DFT results

BaPtZn3 [Cmc21] by MACE-MPA-0 (machine-learned potential) (remark: without LO-TO splitting) -> highest zone-center phonon 171 cm-1
Ca-Pd-In compound CaPd4In2 [P42/mnm] by PET-OMAD-S (machine-learned potential) (remark: without LO-TO splitting) -> highest zone-center phonon 215 cm-1
SrCo2PAs [I4mm] by MACE-MPA-0 (machine-learned potential) (remark: without LO-TO splitting) -> highest zone-center phonon 335 cm-1
yttrium bismuth oxide YBiO4 [P2/c] by GGA-PBEsol (remark: without LO-TO splitting) -> highest zone-center phonon 614 cm-1
KNa2P [Pmmn] by GGA-PBEsol (remark: without LO-TO splitting) -> highest zone-center phonon 229 cm-1
TlAu3O6 [C2/m] by rVV10 (remark: without LO-TO splitting) -> highest zone-center phonon 614 cm-1
Ta-Nb-Co compound TaNb6Co6 [R-3m] by GGA-PBEsol (remark: without LO-TO splitting) -> highest zone-center phonon 310 cm-1
niobium vanadium carbide NbVC [C2/m] by PET-OMAD-S (machine-learned potential) (remark: without LO-TO splitting) -> highest zone-center phonon 704 cm-1
Ca-Mg-In compound Ca3Mg3In2 [P-62m] by PET-OMat-S (machine-learned potential) (remark: without LO-TO splitting) -> highest zone-center phonon 200 cm-1
ordered InAs0.2Sb0.8 [Cm] by MACE-MPA-0+D3(BJ) (machine-learned potential) (remark: without LO-TO splitting) -> highest zone-center phonon 207 cm-1
lithium niobate-type magnesium titanium trioxide by GGA-PBEsol (remark: without LO-TO splitting) -> highest zone-center phonon 782 cm-1 [experiment: MgTiO3 (R-3): highest zone-centre phonon = 714 cm⁻¹ (powder, 293 K, Raman spectroscopy)]
Zr-Pd-Al compound Zr3Pd2Al [P4/mmm] by PET-MAD-S 1.6 (machine-learned potential) (remark: doubtful: it relaxed to a cell whose proportions differ from the given one's by over 8%; without LO-TO splitting) -> highest zone-center phonon 311 cm-1